[HSE06] rhombohedral germylsodium [R3m, rhombohedral]: calculated band gap = 3.37 eV
[r2SCAN] tetragonal LiCr2N2 [I4/mmm, tetragonal]: net magnetic moment = 0.00 μB per atom
[r2SCAN] fergusonite lanthanum niobate [C2/c, monoclinic]: calculated least direct gap = 4.41 eV [experiment: band gap = 4.35 eV (monoclinic fergusonite, powder, UV-vis diffuse reflectance)]
[r2SCAN] hexagonal LaPt2Cu3 [P6/mmm, hexagonal]: formation energy = -0.57 eV per atom
[r2SCAN] orthorhombic NpWB4 [Pbam, orthorhombic]: volume = 10.8 Å³ per atom
[r2SCAN+rVV10] trigonal rubidium perchlorate [P-3m1, trigonal]: density = 2.57 g/cm³, energy above competing phases = 74 meV/atom, cohesive energy = 2.99 eV/atom [experiment: RbClO4 (Pnma): density = 3.04 g/cm³ (298 K)]
[PBE against the same mixture] monoclinic CsTcH8 [Cc, monoclinic], compare: mixture: energy in PBE above the mixture of its competing phases = 59 meV per atom
[r2SCAN] LiY2NbO6 [P21/c]: volume = 11.8 Å³ per atom
[r2SCAN] tetragonal MnVSe2 [P4/mmm, tetragonal]: net magnetic moment = 0.00 μB per atom
[r2SCAN] MgTi2C [P63/mmc]: density = 3.54 g/cm³, energy above competing phases = 26 meV/atom, cohesive energy = 5.21 eV/atom, states at Fermi level = 0.63 per eV per atom
[r2SCAN] rhombohedral ordered Rb0.6Na0.4LuO2 [R-3m, rhombohedral]: density = 7.43 g/cm³, energy above competing phases = 5 meV/atom, cohesive energy = 5.71 eV/atom
[r2SCAN] Th4Pa3Tc3 [P63mc]: formation energy = -0.20 eV per atom
[r2SCAN] tetragonal ordered Ga0.6Al0.4As [I-4m2, tetragonal]: volume = 22.8 Å³ per atom
[PBE] hexagonal TiIrAl [P63/mmc, hexagonal]: volume = 15.0 Å³ per atom
[HSEsol] tetragonal ordered Mg0.75Cd0.25Se [I-42m, tetragonal]: volume = 26.4 Å³ per atom
[r2SCAN] tetragonal YMg2Si2 [P4/mmm, tetragonal]: shear modulus = 48 GPa, Young's modulus = 118 GPa